First-principles data

1. Y3Au4Ga7 in C2/m: DFT (r2SCAN) highest vibration at Γ, without the longitudinal shift 219 cm⁻¹, lowest optical vibration 48 cm⁻¹, frequency of Y in step with its own copies 128.4 cm⁻¹
2. F₅SbSr in #57: r2SCAN+rVV10 highest vibration at Γ, without the longitudinal shift 542 cm⁻¹, scattering efficiency of the strongest Raman line between 120 and 400 cm⁻¹ 5.2 10⁻⁹ per cm and steradian, share of the strongest Raman line between 120 and 400 cm⁻¹ in the spectrum's area 4 %, scattering efficiency of all the Raman lines between 120 and 400 cm⁻¹, longitudinal ones aside 36.4 10⁻⁹ per cm and steradian
3. Li₂SrAg₂Sb₂ (lithium strontium silver antimonide) in #166: DFT (r2SCAN) highest vibration at Γ, without the longitudinal shift 340 cm⁻¹, lowest optical vibration 47 cm⁻¹, frequency of Sr in step with its own copies 94.5 cm⁻¹
4. Ba3Hf2O7 in I4/mmm: DFT (r2SCAN) highest vibration at Γ, without the longitudinal shift 673 cm⁻¹, scattering efficiency of the strongest Raman line between 120 and 400 cm⁻¹ 24.6 10⁻⁹ per cm and steradian, share of the strongest Raman line between 120 and 400 cm⁻¹ in the spectrum's area 24 %, scattering efficiency of all the Raman lines between 120 and 400 cm⁻¹, longitudinal ones aside 56.2 10⁻⁹ per cm and steradian
5. Ba2Au5Zn3 in Ibam: DFT (r2SCAN) highest vibration at Γ, without the longitudinal shift 167 cm⁻¹, lowest optical vibration 16 cm⁻¹, frequency of Ba in step with its own copies 82.9 cm⁻¹
6. Sc2Ti2O7 in C2/m: DFT (r2SCAN) highest vibration at Γ, without the longitudinal shift 886 cm⁻¹, scattering efficiency of the strongest Raman line between 120 and 400 cm⁻¹ 171.7 10⁻⁹ per cm and steradian, share of the strongest Raman line between 120 and 400 cm⁻¹ in the spectrum's area 16 %, scattering efficiency of all the Raman lines between 120 and 400 cm⁻¹, longitudinal ones aside 574.0 10⁻⁹ per cm and steradian
7. MnVO₄ (manganese vanadium oxide) in #63: r2SCAN+U highest vibration at Γ, without the longitudinal shift 971 cm⁻¹, share of the strongest infrared line in the strength of all 39 %, strength of the strongest infrared line 2049 km/mol per formula unit, strength per volume of all the infrared lines 74.86 km/mol per Å³, frequency of the strongest infrared line 627 cm⁻¹
8. c-BN: DFT (r2SCAN) highest vibration at Γ, without the longitudinal shift 1044 cm⁻¹, strongest Raman line between 700 and 1400 cm⁻¹ 1044 cm⁻¹, scattering efficiency of the strongest Raman line between 700 and 1400 cm⁻¹ 72.0 10⁻⁹ per cm and steradian, share of the strongest Raman line between 700 and 1400 cm⁻¹ in the spectrum's area 100 %, scattering efficiency of all the Raman lines between 700 and 1400 cm⁻¹, longitudinal ones aside 72.0 10⁻⁹ per cm and steradian [measured: highest zone-centre phonon = 1056 cm⁻¹ (zinc blende (cubic), Raman scattering)]
9. LaIrGe₂ (lanthanum iridium germanide) in #63: DFT (r2SCAN) highest vibration at Γ, without the longitudinal shift 241 cm⁻¹, lowest optical vibration 53 cm⁻¹, frequency of La in step with its own copies 99.4 cm⁻¹
10. Na₄CuO₃ (sodium copper oxide) in #9: r2SCAN+U highest vibration at Γ, without the longitudinal shift 559 cm⁻¹, share of the strongest infrared line in the strength of all 20 %, strength of the strongest infrared line 469 km/mol per formula unit, strength per volume of all the infrared lines 19.98 km/mol per Å³, frequency of the strongest infrared line 524 cm⁻¹
11. InO₄V-III: DFT (r2SCAN) highest vibration at Γ, without the longitudinal shift 943 cm⁻¹, strongest Raman line between 700 and 1400 cm⁻¹ 930 cm⁻¹, scattering efficiency of the strongest Raman line between 700 and 1400 cm⁻¹ 254.0 10⁻⁹ per cm and steradian, share of the strongest Raman line between 700 and 1400 cm⁻¹ in the spectrum's area 33 %, scattering efficiency of all the Raman lines between 700 and 1400 cm⁻¹, longitudinal ones aside 340.7 10⁻⁹ per cm and steradian [measured: highest zone-centre phonon = 918 cm⁻¹ (Raman)]
12. RbSm₃F₁₀ (rubidium samarium fluoride) in #225: DFT (r2SCAN) highest vibration at Γ, without the longitudinal shift 491 cm⁻¹, strongest Raman line between 120 and 400 cm⁻¹ 337 cm⁻¹, scattering efficiency of the strongest Raman line between 120 and 400 cm⁻¹ 13.9 10⁻⁹ per cm and steradian, share of the strongest Raman line between 120 and 400 cm⁻¹ in the spectrum's area 33 %, scattering efficiency of all the Raman lines between 120 and 400 cm⁻¹, longitudinal ones aside 37.5 10⁻⁹ per cm and steradian